{"formula": "perovskite SrBiO3", "xc": "HSE06", "computed least direct gap [eV]": 2.03, "computed band gap with spin-orbit coupling [eV]": 1.06}
{"formula": "tetragonal CdZn4Se5", "sg": "I-4m2", "xc": "r²SCAN", "electronic permittivity by r2SCAN": 6.45}
{"formula": "orthorhombic Nd2CuSn6", "sg": "Cmmm", "case": "(111)-oriented surface", "xc": "r²SCAN", "surface energy [J/m2]": 0.8}
{"formula": "orthorhombic Pb2MgO3", "sg": "Pnma", "xc": "DD-r²SCANH with spin-orbit coupling", "computed band gap [eV]": 3.1}
{"formula": "monoclinic TiTa2C2", "sg": "C2/c", "case": "interstitial Al atom", "xc": "r²SCAN", "binding energy of one added Al atom [eV]": -3.66, "voltage for one added Al atom [V]": -1.22, "volume that one added Al atom takes up [Å³]": 15.7, "change of the cell's net moment with one Al atom added [μB]": 0.00}
{"formula": "Heusler Rh2CuSn", "sg": "Fm-3m", "xc": "r²SCAN", "shear modulus [GPa]": 72, "Young's modulus [GPa]": 194}
{"formula": "rhombohedral La6WO12", "sg": "R-3", "xc": "r²SCAN", "energy of the cheapest swap of two unlike atoms [eV]": 1.76}
{"formula": "hexagonal PF5", "sg": "P63/mmc", "xc": "r²SCAN+rVV10", "volume [Å³/atom]": 12}
{"formula": "LiLaCuGe2", "sg": "I-4m2", "case": "(112) surface", "xc": "r²SCAN", "remark": "on (112), N next to La and Li, H to Ge, La and Li", "energy of NH3's fragments side by side in r2SCAN [eV]": -1.05}
{"formula": "monoclinic ZnC6O8N2·2H2O", "sg": "C2/c", "xc": "r²SCAN+rVV10", "magnetic moment [μB/atom]": 0.0}
{"formula": "triclinic Ag16Cu8RhO4(PO4)7", "sg": "P1", "case": "(100)-oriented surface", "xc": "r²SCAN", "remark": "may be polar", "surface energy [J/m2]": 0.5}
{"formula": "tetragonal Fe6CoIn", "sg": "P4/mmm", "xc": "r²SCAN", "elongation of the equilibrium shape": 1, "flatness of the equilibrium shape": 1.131, "share of the equilibrium shape on its main form of face [%]": 25, "mean surface energy of the equilibrium shape [J/m²]": 2.02, "formation energy of a 5 nm particle [eV per atom]": 0.225, "sphericity of the equilibrium shape": 0.96}
{"formula": "tetragonal YTi2Ga4", "sg": "I4/mmm", "xc": "r²SCAN+rVV10", "shear modulus [GPa]": 64, "Young's modulus [GPa]": 160}
{"formula": "CsBaBi", "sg": "Pnma", "xc": "r²SCAN+rVV10", "computed band gap [eV]": 1.2}
{"formula": "orthorhombic TaRu2", "sg": "Pnma", "case": "(001)-oriented surface", "xc": "r²SCAN", "work function [eV]": 4.4}
{"formula": "monoclinic CoNbTe2", "sg": "P21/c", "xc": "r²SCAN+rVV10", "volume [Å³/atom]": 23, "experiment": "volume = 22.37 Å³/atom (298 K, diffraction)"}
{"formula": "rocksalt CaO", "xc": "r²SCAN with spin-orbit coupling, ΔSCF", "Stokes shift of Bi³⁺ [eV]": 0.28}
{"formula": "Er3InN", "sg": "Pm-3m", "case": "(210) surface", "xc": "r²SCAN", "surface energy [J/m2]": 1.6}
{"formula": "Mg3TeO6", "sg": "R-3", "xc": "HSE06", "computed least direct gap [eV]": 5.42, "computed band gap with spin-orbit coupling [eV]": 5.18}
{"formula": "tetragonal Zr2Ag", "sg": "I4/mmm", "xc": "r²SCAN", "shear modulus [GPa]": 42, "Young's modulus [GPa]": 111}
{"formula": "rhombohedral Zn2Al3CrO8", "sg": "R-3m", "xc": "HSE06", "magnetic moment [μB/atom]": 0.0}
{"formula": "trigonal Ti3Ga2C2", "sg": "P-3m1", "xc": "r²SCAN", "formation energy [eV/atom]": -0.8}
{"formula": "monoclinic Sb2AsS2", "sg": "C2/m", "xc": "G0W0@r²SCAN (with r²SCAN's spin-orbit coupling added)", "computed least direct gap by G0W0 with spin-orbit coupling [eV]": 0.81, "computed excess of the least direct gap over the band gap by G0W0 with spin-orbit coupling [eV]": 0.19}
{"formula": "orthorhombic SrCd3O4", "sg": "Cmmm", "xc": "HSE06 with spin-orbit coupling where it matters, at 300 K", "density-of-states mass of the electrons in HSE06 [mₑ]": 0.20}